GGA-PBEsol run on HfSiO4 (space group I41/amd), Sc substituting for Hf, 1 in 6 finished: lattice parameter a = 6.565 angstrom, c-axis lattice parameter = 5.972 angstrom, average distance from the impurity site to the 8 nearest atoms = 2.213 angstrom, lattice volume change on a per-atom basis = 0.310 %
GGA-PBEsol run on ZnNi₃O₄ (space group R3̄m, no. 166), Ga replacing Ni (Ga_Ni), 1-in-12 replacement finished: lattice parameter a = 5.903 angstrom, c-axis lattice parameter = 7.209 angstrom, average distance from the impurity site to the 6 nearest atoms = 2.016 angstrom, lattice volume change on a per-atom basis = 1.100 %
GGA-PBEsol run on orthorhombic Ca2Si (space group Pnma), Co substituting for Ca (4-fold site), 1 in 16 finished: lattice parameter a = 7.486 angstrom, b lattice parameter = 4.783 angstrom, c-axis lattice parameter = 8.569 angstrom, average distance from the impurity site to the 4 nearest atoms = 2.492 angstrom, lattice volume change on a per-atom basis = -3.809 %
GGA-PBEsol run on Au₃CuSn₄ (space group C2/m, no. 12) finished: lattice parameter a = 13.04 angstrom, b lattice parameter = 4.305 angstrom, c-axis lattice parameter = 7.389 angstrom, ρ = 10.96 g/cm³, mean nearest-neighbour distance = 2.708 angstrom, lattice angle β of the conventional cell = 124.4 degrees
GGA-PBE run on C15 CaAl₂, La replacing Ca (La_Ca), 6.25% La substitution finished: lattice parameter a = 8.011 angstrom, average distance from the impurity site to the 16 nearest atoms = 3.362 angstrom, lattice volume change on a per-atom basis = -0.001 %
r²SCAN run on TiTaAlC (space group P3̄m1, no. 164) finished: lattice parameter a = 3.068 angstrom, c-axis lattice parameter = 13.84 angstrom
GGA-PBE run on Pd₆GeSi₂ (space group P3, no. 143) finished: lattice parameter a = 6.628 angstrom, c-axis lattice parameter = 3.501 angstrom
GGA-PBEsol run on In2Al2As3Sb (space group R3m) finished: lattice parameter a = 4.232 angstrom, c-axis lattice parameter = 41.73 angstrom
PBE+D3(BJ) run on Hf₃TiS₅Se₃ (space group P3m1, no. 156), Nb replacing Ti (Nb_Ti), 1-in-4 replacement finished: lattice parameter a = 3.593 angstrom, c-axis lattice parameter = 23.40 angstrom, average distance from the impurity site to the 6 nearest atoms = 2.552 angstrom, lattice volume change on a per-atom basis = -0.068 %
GGA-PBEsol run on Ba2CuO3 (space group Immm) finished: lattice parameter a = 3.783 angstrom, b lattice parameter = 4.099 angstrom, c-axis lattice parameter = 12.95 angstrom, ρ = 6.385 g/cm³, mean nearest-neighbour distance = 2.186 angstrom, min. internuclear distance = 1.909 angstrom
GGA-PBEsol run on LiInF₄ (space group Pbcn, no. 60) finished: lattice parameter a = 4.760 angstrom, b lattice parameter = 11.75 angstrom, c-axis lattice parameter = 4.998 angstrom, ρ = 4.699 g/cm³, mean nearest-neighbour distance = 2.012 angstrom, min. internuclear distance = 1.949 angstrom [expt.: a = 4.752, b = 11.721, c = 4.971 Å (diffraction, on the paper's own axes)]
GGA-PBE run on KYS2 (space group R-3m), As substituting for S, 25% As finished: lattice parameter a = 4.018 angstrom, c-axis lattice parameter = 23.13 angstrom, average distance from the impurity site to the 3 nearest atoms = 2.992 angstrom, lattice volume change on a per-atom basis = 2.995 %
GGA-PBEsol run on TaW₃Si₈ (space group Cmmm, no. 65), Sn replacing Si (Sn_Si) (next to 5 Si, 1 Ta and 4 W), 1-in-24 replacement finished: lattice parameter a = 4.579 angstrom, b lattice parameter = 7.950 angstrom, c-axis lattice parameter = 9.147 angstrom, average distance from the impurity site to the 10 nearest atoms = 2.712 angstrom, lattice volume change on a per-atom basis = 1.855 %
GGA-PBEsol run on MgCaO₂ (space group R3̄m, no. 166) finished: lattice parameter a = 3.184 angstrom, c-axis lattice parameter = 15.61 angstrom
r²SCAN run on half-Heusler MnPtSb finished: lattice parameter a = 6.213 angstrom [expt.: a = 6.195 Å (diffraction)]
r²SCAN run on Y₂InCu (space group P4/mmm, no. 123) finished: lattice parameter a = 5.118 angstrom, c-axis lattice parameter = 3.686 angstrom
GGA-PBE run on HfZrC₂ (space group R3̄m, no. 166), (0001) biaxial strain ε = +1% (a {111} plane of the underlying cubic structure) finished: lattice parameter a = 3.342 angstrom, c-axis lattice parameter = 32.25 angstrom
GGA-PBEsol run on PdPtGe₂ (space group Pmn2₁, no. 31) finished: lattice parameter a = 3.641 angstrom, b lattice parameter = 5.731 angstrom, c-axis lattice parameter = 6.139 angstrom, ρ = 11.59 g/cm³, mean nearest-neighbour distance = 2.485 angstrom, min. internuclear distance = 2.480 angstrom
r²SCAN run on BaAg₂SnS₄ (space group I222, no. 23) finished: lattice parameter a = 6.848 angstrom, b lattice parameter = 7.237 angstrom, c-axis lattice parameter = 8.193 angstrom [expt.: a = 6.885, b = 7.122, c = 8.136 Å (single crystal, single-crystal X-ray diffraction, on the paper's own axes)]
r²SCAN run on Hf2CN (space group C2/m) finished: lattice parameter a = 10.75 angstrom, b lattice parameter = 3.243 angstrom, c-axis lattice parameter = 5.614 angstrom
GGA-PBE run on Hf3TaC4 (space group R-3m), Cl substituting for C (next to 6 Hf), 1 in 16 finished: lattice parameter a = 3.286 angstrom, c-axis lattice parameter = 32.15 angstrom, average distance from the impurity site to the 6 nearest atoms = 2.511 angstrom, lattice volume change on a per-atom basis = 2.405 %
GGA-PBE run on TiHfCN (space group P4/mmm, no. 123), Zr replacing Hf (Zr_Hf), doped with 25% zirconium, biaxially strained by +0.5% in the ordered crystal's own (001) plane finished: lattice parameter a = 3.153 angstrom, c-axis lattice parameter = 4.499 angstrom, average distance from the impurity site to the 6 nearest atoms = 2.249 angstrom, lattice volume change on a per-atom basis = 0.116 %
GGA-PBE run on PrTiO₃ (space group R3̄c, no. 167) finished: lattice parameter a = 5.583 angstrom, c-axis lattice parameter = 13.56 angstrom, ρ = 6.442 g/cm³, mean nearest-neighbour distance = 2.090 angstrom, average distance between Ti and its 6 nearest neighbours = 1.993 angstrom
r²SCAN run on InAl₂N₂P (space group P3m1, no. 156) finished: lattice parameter a = 3.482 angstrom, c-axis lattice parameter = 8.703 angstrom
GGA-PBEsol run on Na₂Mn₂PAs (space group P4mm, no. 99), O replacing P (O_P), 1-in-4 replacement finished: lattice parameter a = 3.695 angstrom, c-axis lattice parameter = 7.484 angstrom, average distance from the impurity site to the 4 nearest atoms = 1.957 angstrom, lattice volume change on a per-atom basis = 1.136 %
PBE+D3(BJ) run on Ga₄TeSe₃ (space group P3m1, no. 156), As replacing Se (As_Se) (site 2 of 3), 8.33% As substitution finished: lattice parameter a = 3.863 angstrom, average distance from the impurity site to the 3 nearest atoms = 2.434 angstrom, lattice volume change on a per-atom basis = -0.413 %
GGA-PBEsol run on HfNbC₂ (space group P4/mmm, no. 123), Zr replacing Hf (Zr_Hf), 1-in-8 replacement finished: lattice parameter a = 3.202 angstrom, c-axis lattice parameter = 4.524 angstrom, average distance from the impurity site to the 6 nearest atoms = 2.276 angstrom, lattice volume change on a per-atom basis = 0.256 %
GGA-PBE run on Zr₂Co₂In (space group P4/mbm, no. 127) finished: lattice parameter a = 7.207 angstrom, c-axis lattice parameter = 3.292 angstrom [expt.: a = 7.205, c = 3.316 Å (powder, X-ray diffraction)]
GGA-PBE run on tungsten disulphide (WS₂), 2D sheet finished: lattice parameter a = 3.186 angstrom, height difference Δz between the highest and lowest atoms = 3.145 angstrom
GGA-PBEsol run on YRu₃B₂ (space group P6/mmm, no. 191) finished: lattice parameter a = 5.452 angstrom, c-axis lattice parameter = 2.996 angstrom [expt.: a = 5.481, c = 3.028 Å (diffraction)]
GGA-PBE run on Al4P3As (space group Amm2) finished: lattice parameter a = 3.936 angstrom, b lattice parameter = 7.873 angstrom, c-axis lattice parameter = 11.13 angstrom, ρ = 2.655 g/cm³, mean nearest-neighbour distance = 2.398 angstrom, average distance between P and its 4 nearest neighbours = 2.398 angstrom
GGA-PBEsol run on indium(I) bromide (InBr) (space group Cmcm, no. 63) finished: lattice parameter a = 4.473 angstrom, b lattice parameter = 12.03 angstrom, c-axis lattice parameter = 4.498 angstrom, ρ = 5.342 g/cm³, mean nearest-neighbour distance = 2.989 angstrom, min. internuclear distance = 2.989 angstrom [expt.: a = 4.46, b = 12.39, c = 4.73 Å (diffraction, on the paper's own axes), density = 4.96 g/cm³ (orthorhombic, 298 K)]